Calculated properties

| Formula | Symmetry | Method | Average volume per atom [Å³/atom] | measured |
|---|---|---|---|---|
| tetragonal Ti<sub>2</sub>Pt<sub>2</sub>SiGe | P-4m2 | MACE-MPA-0 (machine-learned potential) | 17.5 | - |
| rutile ZnF2 | P42/mnm | DFT (PBEsol) | 11.7 | volume = 11.55 Å³/atom (diffraction) |
| trigonal MgHg<sub>2</sub>STe<sub>2</sub> | P3m1 | DFT (PBEsol) | 30.8 | - |
| PtAu | R-3m | DFT (PBEsol) | 16.1 | - |
| GaAl3As2SbP | Pm | DFT (PBEsol) | 23.6 | - |
| Pd6SiGe2 | P-6 | PET-OMat-S (machine-learned potential) | 15.2 | - |
| orthorhombic Fe<sub>7</sub>WNi<sub>2</sub> | Amm2 | DFT (PBEsol) | 11.3 | - |
| monoclinic Fe<sub>2</sub>CoNiB<sub>2</sub> | Cm | PET-OMat-S (machine-learned potential) | 8.9 | - |
| rhombohedral Rb<sub>4</sub>PbCl<sub>6</sub> | R-3c | DFT (PBE) | 35.6 | - |
| hexagonal Hf<sub>6</sub>AgBi<sub>2</sub> | P-62m | DFT (PBE) | 22.5 | - |
| tetragonal SnO<sub>2</sub> | P4<sub>2</sub>/nmc | DFT (PBE) | 11.9 | SnO2 (P42/mnm): volume = 11.92 Å³/atom (diffraction) |
| orthorhombic AlB<sub>3</sub>N<sub>2</sub>As<sub>2</sub> | Imm2 | DFT (PBE) | 16.3 | - |